{"compound": "MgGeN2", "space_group": "P3m1", "system": "-1% uniaxial strain along [0001]", "method": "AM05", "cell volume per atom [Å^3/atom]": 12}
{"compound": "Ba3NiO4", "space_group": "I4/mmm, #139", "method": "PBEsol", "cell volume per atom [Å^3/atom]": 17}
{"compound": "NiAl3", "space_group": "C2/m, #12", "system": "uniaxially strained by +2% along [100]", "method": "PET-OMAD-S (machine-learned potential)", "cell volume per atom [Å^3/atom]": 14}
{"compound": "InAl2P3", "space_group": "I-4m2", "system": "at 6 GPa", "method": "PBEsol", "cell volume per atom [Å^3/atom]": 21}
{"compound": "YSc5Al4", "space_group": "P4/mmm", "method": "PBEsol", "cell volume per atom [Å^3/atom]": 20}
{"compound": "Pd", "space_group": "Fm-3m, #225", "system": "uniaxially strained by +1.2% along [110]", "method": "LDA", "cell volume per atom [Å^3/atom]": 14, "expt.": "unstrained Pd (Fm-3m): volume 14.71 Å³/atom (diffraction)"}
{"compound": "InGaNAs", "space_group": "R3m, #160", "system": "-3% equibiaxial strain in (0001)", "method": "r²SCAN+D4", "cell volume per atom [Å^3/atom]": 18}
{"compound": "YNiB2", "space_group": "Amm2, #38", "method": "r²SCAN+rVV10+SOC", "cell volume per atom [Å^3/atom]": 14}
{"compound": "Cs6OTeS", "space_group": "P3m1", "method": "optPBE-vdW", "cell volume per atom [Å^3/atom]": 41}
{"compound": "In2PAs", "space_group": "P21/m, #11", "method": "PBEsol", "cell volume per atom [Å^3/atom]": 27}
{"compound": "TaRuSb", "space_group": "F-43m, #216", "system": "uniaxially strained by +1.2% along [001]", "method": "PET-OMAD-S (machine-learned potential)", "cell volume per atom [Å^3/atom]": 19}
{"compound": "Ag2TeBr6", "space_group": "R-3", "method": "LDA", "cell volume per atom [Å^3/atom]": 26}
{"compound": "Li2CdI4", "space_group": "Cmmm, #65", "method": "r2SCAN", "cell volume per atom [Å^3/atom]": 32}
{"compound": "SrClBr", "space_group": "R-3m, #166", "system": "+0.5% equibiaxial strain in (11-20)", "method": "PET-MAD-S 1.6 (machine-learned potential)", "cell volume per atom [Å^3/atom]": 31}
{"compound": "Ca2CdSeO6", "space_group": "R-3", "method": "r2SCAN", "cell volume per atom [Å^3/atom]": 12}
{"compound": "In2GaAl2As5", "space_group": "I-4m2, #119", "method": "PBEsol", "cell volume per atom [Å^3/atom]": 25}